First-principles data

Task: estimate the ωB97X result for Ba$_{4}$PBiSe [I4mm, No. 107].
Answer: calculated lowest direct band-gap energy E$_{dir}$ 4.435 eV

Q: What does HISS give for rhombohedral Bi2Te3 [R-3m] (+1.6% uniaxial strain along [0001])?
A: The calculated lowest direct band-gap energy E$_{dir}$ is 1.074 eV and the orientationally averaged effective hole mass (harmonic average) is 0.211 m0.
Measurements on unstrained Bi2Te3 (R-3m) find a smallest direct gap of 0.18 eV and a hole mass of 0.2 m_e (300 K).

Q: What does hybrid DFT (HSE06) give for CdClI [P2$_{1}$/m, No. 11]?
A: The calculated lowest direct band-gap energy E$_{dir}$ is 3.417 eV.

Task: estimate the rev-vdW-DF2 result for C$_{5}$H$_{8}$O$_{3}$S$_{2}$ [P2$_{1}$/c, No. 14].
Answer: calculated lowest direct band-gap energy E$_{dir}$ 3.025 eV

Q: What does SCAN0 give for PbHgSe2 [Pmc21]?
A: The calculated lowest direct band-gap energy E$_{dir}$ is 2.424 eV and the median energy of optical excitations is 5.206 eV.

Q: What does DSH give for LuYH$_{2}$O$_{2}$S$_{2}$ [Pm, No. 6] (ε$_{biax}$ = +2.4% in the (001) plane)?
A: The calculated lowest direct band-gap energy E$_{dir}$ is 4.965 eV and the median energy of optical excitations is 8.887 eV.

Q: What does hybrid DFT (HSE06) give for PtSnS$_{2}$Te$_{2}$ [Imm2, No. 44] (uniaxial [010] strain of +1%) (remark: doubtful)?
A: The calculated lowest direct band-gap energy E$_{dir}$ is 0.260 eV.

Q: What does HISS give for TaInCd$_{2}$O$_{6}$ [R3, No. 146]?
A: The calculated lowest direct band-gap energy E$_{dir}$ is 4.799 eV and the orientationally averaged effective hole mass (harmonic average) is 3.200 m0.

Q: What does GAM give for Cs$_{2}$SiH$_{6}$ [Fm$\bar{3}$m, No. 225]?
A: The calculated lowest direct band-gap energy E$_{dir}$ is 2.461 eV.

Task: estimate the TASK result for Cu3AgNb4O12 [P1].
Answer: calculated lowest direct band-gap energy E$_{dir}$ 0.892 eV

Task: estimate the hybrid DFT (HSE06) result for scandium sesquitelluride (Sc$_{2}$Te$_{3}$) [Fddd, No. 70] (under 0.5 GPa).
Answer: calculated lowest direct band-gap energy E$_{dir}$ 0.620 eV

Task: estimate the GW (G0W0 from PBEsol) result for rutile tin(IV) oxide [P4$_{2}$/mnm, No. 136] (in the unit cell of ZrO$_{2}$).
Answer: calculated lowest direct band-gap energy E$_{dir}$ 1.828 eV
Experiment gives unstrained SnO2 (P42/mnm) a band gap of 3.6 eV (300 K, optical).

Q: What does hybrid DFT (HSE06) give for Fe$_{2}$AgSbTe$_{4}$ [Aem2, No. 39] (ε$_{biax}$ = +2.4% in the (001) plane) (remark: doubtful)?
A: The calculated lowest direct band-gap energy E$_{dir}$ is 0.455 eV.

Q: What does HSE06+D3 give for AuC6F5 [Cmcm]?
A: The calculated lowest direct band-gap energy E$_{dir}$ is 3.878 eV.

Task: estimate the B3LYP result for scheelite-type lutetium vanadate [I4$_{1}$/a, No. 88] (+2.25% shear, axes [001] and [100]).
Answer: calculated lowest direct band-gap energy E$_{dir}$ 4.385 eV
Experimentally, unstrained LuVO4 (I41/amd) has a band gap of 3.8 eV (single crystal).

Task: estimate the DFT (r2SCAN) result for β-tellurium(VI) oxide.
Answer: calculated lowest direct band-gap energy E$_{dir}$ 1.980 eV